perovskite potassium trifluorozincate
functional: r2SCAN
static permittivity: 8.4
experiment: static permittivity 8.85

USi3 (Pm-3m)
functional: r2SCAN+rVV10
energy of formation: -0.32 eV per atom
experiment: formation enthalpy -0.343 eV/atom (298 K)

calcite-type vanadium(III) borate
functional: BEEF-vdW
volume: 9.2 Å³ per atom
experiment: volume 8.64 Å³/atom (diffraction)

1T-platinum(IV) sulfide
functional: HSE06
remark: it relaxed far from the starting structure
computed least direct gap: 2.46 eV